Simulation summary

PBEsol0 gives ScCuCl2Br2 in Cm a theoretical smallest direct gap of 2.847 eV.

rev-vdW-DF2 predicts that AlGaO3 in Cm (uniaxially strained by -1.5% along [001]) has an electron effective mass of 0.32 electron masses.

PBE predicts that ordered MgGe0.5Si0.5N2 in Pc (+1.5% axial strain along [001] at fixed cross-section) has an energy relative to the unstrained cell of 2.141 meV/atom and a uniaxial stress, positive in tension of 4.151 GPa.

PBE gives a freestanding sheet of NbTe2 a mean distance to the nearest neighbour of 2.811 Å, a height between the outermost atoms of 3.680 Å, a lattice constant a of 3.682 Å and a mean distance from the Nb site to its 6 nearest neighbours of 2.811 Å.

PET-OMat-S (machine-learned potential) gives VW in R-3m a formation energy of 0.29 eV per atom.

optB88-vdW predicts that ordered Ga1.5Al0.5O3 in Cm (+1.6% (001) biaxial strain, out-of-plane dimension fixed) has a theoretical band gap of 2.52 eV. Experiment gives Ga1.5Al0.5O3 (alloy, monoclinic beta, C2/m) a band gap of 5.15 eV (film, XPS energy loss onset).

SevenNet-0 (machine-learned potential) predicts that ordered YTa0.5Nb0.5O4 in P2 (+3% axial strain along [010] at fixed cross-section) has an energy relative to the unstrained cell of 4.099 meV/atom and a uniaxial stress, positive in tension of 3.093 GPa.

MACE-MPA-0+D3(BJ) (machine-learned potential) gives YLuSi2O7 in C2 a formation energy of -3.49 eV per atom.

GFN1-xTB (tight binding) predicts that W4S7Se in P3m1 (remark: doubtful: it relaxed to a cell whose proportions differ from the given one's by over 8%) has a theoretical band gap of 1.23 eV.

LDA predicts that LiCl in P63mc has a lowest optical phonon at the zone centre (negative if imaginary) of 77.20 cm⁻¹.

PET-OMat-S (machine-learned potential) gives Sn3RhLa in I4mm a shear modulus (Hill average) of 21.01 GPa, a Young's modulus (Hill average) of 57.59 GPa, an elastic constant C11 of 110.6 GPa, an elastic constant C12 of 55.52 GPa, an elastic constant C13 of 54.64 GPa and an elastic constant C33 of 116.1 GPa.

PBEsol predicts that ordered Cd0.25Mg0.75F2 in C2/m has an electron effective mass of 0.56 electron masses.